CsLi2(NH2)3 (Cmcm): theory against experiment

Volume. Calculations give 10.59 Å³/atom with r2SCAN+rVV10 and 10.93 Å³/atom with DFT-r2SCAN. In the lab it is 11.04 Å³/atom (diffraction).